Task: estimate the r2SCAN meta-GGA result for Cu2In (C2/c) ((010) plane strained biaxially by +1.2%) (remark: without LO-TO splitting).
Answer: highest-frequency Γ mode without LO–TO splitting 200 cm⁻¹

Q: What does HLE16 give for Cd3Zn2Se2Te3 (R3m)?
A: The directionally averaged hole effective mass (harmonic mean) is 0.443 m₀.

Task: estimate the r2SCAN meta-GGA result for CdInSbSe (R3m) (remark: doubtful: the gap is so narrow that the bands may be crossed or inverted).
Answer: calculated direct band gap 0.108 eV

Task: estimate the MACE-MPA-0 (machine-learned potential) result for TiPtTe4 (P-3m1) (remark: doubtful: it includes the strain energy of another functional's geometry).
Answer: ΔHf -0.54 eV per atom

Q: What does GFN1-xTB (tight binding) give for HgPb3Se3Te (R3m) (pressure: 8 GPa)?
A: The average volume per atom is 22.7 Å^3/atom.

Task: estimate the r2SCAN meta-GGA result for NbPdSi (I4mm).
Answer: D(E) averaged from about 0.2 eV below to about 0.2 eV above EF 0.518 states/eV per atom, average band velocity magnitude at EF 3.832 10⁵ m/s, Drude plasma energy ħω_p averaged over directions 3.950 eV, free-carrier plasma energy in the ab plane 4.516 eV, Drude plasma energy ħω_p along the c axis 2.449 eV and ρ0λ averaged over transport directions 14.33 10⁻¹⁶ Ω m²

Task: estimate the r2SCAN meta-GGA result for InGa2P3 (C2/m).
Answer: a-axis length 13.32 Å, b lattice parameter 3.931 Å, lattice parameter c 11.27 Å, density ρ 4.348 g cm⁻³, average nearest-neighbour interatomic distance 2.320 Å and conventional unit cell angle β 116.0 °

Task: estimate the RPA@r2SCAN result for AsTaO4 (Pnc2).
Answer: ΔHf -2.19 eV per atom

Q: What does r2SCAN meta-GGA give for BaPd2Sn2 (C2/m)?
A: The average volume per atom is 25.3 Å^3/atom.

Task: estimate the BLYP result for Mo6CoCu (Pm-3) (remark: doubtful: it includes the strain energy of another functional's geometry).
Answer: ΔHf 0.17 eV per atom

Measurements on PtSe2 (P-3m1) find a volume of 20.18 Å³/atom (diffraction).
Q: What does SCAN+rVV10 give for 1T-PtSe2 (P-3m1)?
A: The average volume per atom is 21.4 Å^3/atom.

In the lab, W (Pm-3n) shows a band gap of 0 eV (β, a metal, no gap).
Task: estimate the rMS-RPBEl result for A15 tungsten.
Answer: calculated VBM–CBM gap 0.00 eV

Q: What does r2SCAN+D3(BJ)-ATM give for LaAgOSe (P4/nmm) (+1% [001] uniaxial strain) (remark: without LO-TO splitting)?
A: The highest-frequency Γ mode without LO–TO splitting is 441 cm⁻¹.

Task: estimate the HSE06 hybrid DFT result for Ta3Ru (Fm-3m).
Answer: D(E) averaged from about 0.2 eV below to about 0.2 eV above EF 0.520 states/eV per atom and average band velocity magnitude at EF 5.375 10⁵ m/s

Q: What does DFT (PBEsol) give for C15 SrPd2?
A: The electron-phonon coupling constant λ is 0.161 and the electron mean free path at 300 K is 10.24 nm.

Q: What does MS0 give for ThTeF2 (Pmmn) (remark: doubtful)?
A: The directionally averaged hole effective mass (harmonic mean) is 0.510 m₀.

Q: What does HSE06 hybrid DFT give for CaCd2ZnS4 (R3m)?
A: The frequency of the lowest Γ-point optical mode (negative values denote imaginary frequencies) is 28.28 cm⁻¹.

Q: What does r2SCAN meta-GGA give for LaScAu2Ga2 (C2/m)?
A: The D(E) averaged from about 0.4 eV below to about 0.4 eV above EF is 0.469 states/eV per atom and the largest normal-mode wavenumber at the simulation cell's Brillouin-zone center is 238.3 cm⁻¹.

Task: estimate the r2SCAN meta-GGA result for PtPdAgIn (Pmmm).
Answer: ΔHf -0.40 eV per atom

Q: What does MACE-MPA-0 (machine-learned potential) give for Mg3Zn3S2Se2Te2 (C2)?
A: The GH is 19.27 GPa, the E_VRH is 50.91 GPa, the largest normal-mode wavenumber at the simulation cell's Brillouin-zone center is 299.9 cm⁻¹, the excess enthalpy over a mechanical mixture of Imm2 Mg3SSeTe and Imm2 Zn3SSeTe is -12.70 meV/atom, the Poisson's ratio νH in the Hill approximation is 0.321 and the longitudinal sound velocity vl (polycrystalline) is 4.310 km s⁻¹.

Q: What does PET-MAD-S 1.6 (machine-learned potential) give for CsNaIn2Si2 (P4mm)?
A: The GH is 10.90 GPa, the E_VRH is 27.91 GPa, the elastic stiffness coefficient c11 is 43.48 GPa, the elastic stiffness coefficient c12 is 17.68 GPa, the elastic stiffness coefficient c13 is 12.69 GPa and the elastic stiffness coefficient c33 is 25.78 GPa.

Task: estimate the DFT (PBEsol) result for Ba2NbSnO6 (Fm-3m).
Answer: bulk modulus B 137 GPa

Q: What does MVS give for MgLaCuP2 (P3m1)?
A: The directionally averaged hole effective mass (harmonic mean) is 0.449 m₀.

Task: estimate the HSE06 hybrid DFT result for Sb3Se2 (R-3m) (-3.6% biaxial strain in the (0001) plane, other dimensions held).
Answer: frequency of the lowest Γ-point optical mode (negative values denote imaginary frequencies) 42.78 cm⁻¹